DFT results

Fe2PI in P-6m2, no. 187 | PW91 | DOS within ~0.2 eV of EF: 1.123 states/eV per atom | mean carrier speed at the Fermi energy: 2.309 10⁵ m/s | spin polarisation near the Fermi level: -35.56 % | maximum local spin moment: 2.288 μB
Ce2AuO4 in I4/mmm | SevenNet-l3i5 (machine-learned potential) (remark: without LO-TO splitting) | ω_max(Γ): 532 cm⁻¹
manganese gallium germanide MnGaGe in P4/nmm, no. 129, +1% biaxial strain in the (100) plane, other dimensions held | PBE | DOS within ~0.2 eV of EF: 0.548 states/eV per atom | maximum local spin moment: 2.118 μB | elastic strain energy: 1.137 meV/atom | average in-plane stress (tensile positive): 1.827 GPa; vs expt.: unstrained MnGaGe (Cu2Sb type, P4/nmm): ordered moment 1.66 μB (for Mn, M(I) site)
wurtzite CdTe | PBE+D3(BJ) | lowest optical phonon frequency at Γ (imaginary shown as negative): 22.12 cm⁻¹
WTiV2O8 in P2/m, at 2 GPa | PBEsol | DOS within ~0.4 eV of EF: 0.452 states/eV per atom | spin polarisation near the Fermi level: 78.39 % | maximum local spin moment: 1.560 μB
scandium gallium silicide Sc3GaSi in Pm-3m, no. 221 | PBE | ΔHf: -0.2 eV/atom
Cr2CN in P-6m2, -1.5% uniaxial strain along [0001] | PBE | DOS within ~0.2 eV of EF: 0.488 states/eV per atom | elastic strain energy: 4.536 meV/atom | longitudinal stress in uniaxial tension (+) or compression (−): -11.47 GPa
MgLiSn intermetallic in F-43m, no. 216 | PW91 | cell volume per atom: 22 Å³ per atom
Sn3Si3C4Ge2 in Cm, +2% biaxial strain in the (001) plane | PET-OMAD-S (machine-learned potential) | cell volume per atom: 16 Å³ per atom
SnSiS2Se2 in C2, no. 5, +4.5% biaxial strain in the (001) plane | PBE | calculated energy band gap: 1.6 eV
rhombohedral Bi | LDA | cell volume per atom: 34 Å³ per atom; vs expt.: volume 35.39 Å³/atom (diffraction)
lead germanide PbGe in I-4m2, no. 119 | PBE | ΔHf: 0.3 eV/atom
InGa3N3Sb in P3m1, -2.4% biaxial strain in the (0001) plane | LDA | DOS within ~0.2 eV of EF: 0.115 states/eV per atom | elastic strain energy: 19.00 meV/atom | average in-plane stress (tensile positive): -8.807 GPa
MoPt2-type VNi2, -2% uniaxial strain along [100] | PBEsol | calculated energy band gap: 0.0 eV
GeSiCSn in P3m1, no. 156 | PBE | DOS within ~0.4 eV of EF: 0.185 states/eV per atom
ordered Ge0.875Sn0.125 in Cm, no. 8 | PBEsol | cell volume per atom: 24 Å³ per atom
Li2AsPS6 in Cm, no. 8, +3% biaxial strain in the (100) plane | GW (G0W0 from PBE) | calculated energy band gap: 3.0 eV
rubidium fluoride RbF in Fm-3m, no. 225, +2% uniaxial strain along [110], other dimensions held | PBE | elastic strain energy: 1.427 meV/atom | longitudinal stress in uniaxial tension (+) or compression (−): 0.944 GPa
RbMg2AsSe in I-4m2, no. 119, on the lattice of RbCd2AsSe | BLYP (remark: doubtful) | hole conductivity effective mass (directional harmonic mean): 1.696 m_0
ordered Sn0.125Si0.375Ge0.5 in P3m1, no. 156, +2.4% biaxial strain in the (0001) plane | GFN1-xTB (tight binding) | elastic strain energy: 11.78 meV/atom | average in-plane stress (tensile positive): 3.084 GPa
platinum nickel silicide PtNiSi2 in Pmn2_1, no. 31 | WC | DOS within ~0.2 eV of EF: 0.291 states/eV per atom
rhombohedral Sb2Se3 | LDA | cell volume per atom: 26 Å³ per atom; vs expt.: Sb2Se3 (Pnma): volume 26.92 Å³/atom (diffraction)
ordered PbS0.5Se0.5 in R-3m, no. 166 | PET-OMAD-S (machine-learned potential) | cell volume per atom: 27 Å³ per atom
MgCd2GeO4 in Amm2, no. 38 | LDA (remark: doubtful: it includes the strain energy of another functional's geometry) | ΔHf: -1.6 eV/atom